NbSiSb (No. 129)
functional: phonons alone in r2SCAN, at 300 K
electronic mean free path ℓ at T = 300 K calculated with r²SCAN: 24.9 nm

KBr3 (No. 140)
functional: r2SCAN+rVV10
volume: 34 Å³ per atom

InTe (P63/mmc)
functional: r2SCAN+rVV10
hole effective mass in the heaviest direction: 1.07 m0
energy separation between the highest and second-highest valence bands at the VBM k-point: 1.01 eV
smallest splitting between the lowest and next conduction bands near the conduction band minimum: 0.48 eV
minimum energy spacing between the highest and second-highest valence bands near the band edge: 0.87 eV
lab value: InTe (tetragonal, I4/mcm): hole mass 0.26 m_e

CsNbN2 (Fd-3m)
functional: DFT (r2SCAN)
r2SCAN starting-point direct band gap: 2.05 eV

AgTlTe (No. 62)
functional: DFT (PBEsol)
formation energy from the elements: -0.2 eV per atom
lab value: formation enthalpy -62.8 kJ/mol (298 K, EMF)

CaLi2Si2 (No. 139)
functional: DFT (r2SCAN)
formation energy from the elements: -0.4 eV per atom

Be6Li6K8GeF30 (No. 143)
functional: DFT (r2SCAN)
optical dielectric constant: 1.72

GaCuS2 (No. 11)
functional: r2SCAN+rVV10
theoretical band-gap energy: 0.3 eV
lab value: GaCuS2 (I-42d): band gap 2.5 eV (10 K, free-exciton photoluminescence)

rocksalt DySb
functional: PBEsol, Reuss's bound at 300 K
PBEsol Reuss bulk modulus K_R at 300 K: 65 GPa

Al2RuMgLi2 (No. 164)
functional: a learned potential, which relaxed it where DFT didn't
MLIP-optimized volume: 14.75 Å³ per atom
E_form (relaxed and evaluated with an ML potential): -0.282 eV per atom
energy above the convex hull after relaxation with a machine-learned potential alone: 104 meV per atom

Sc2Ge2O7 (C2/c)
functional: DFT (r2SCAN)
ρ_calc: 5.07 g/cm^3
formation energy with respect to competing phases: 30 meV per atom
atomization energy per atom: 5.99 eV per atom

GaAl4N5 (P3m1)
functional: DFT (r2SCAN)
volume: 11 Å³ per atom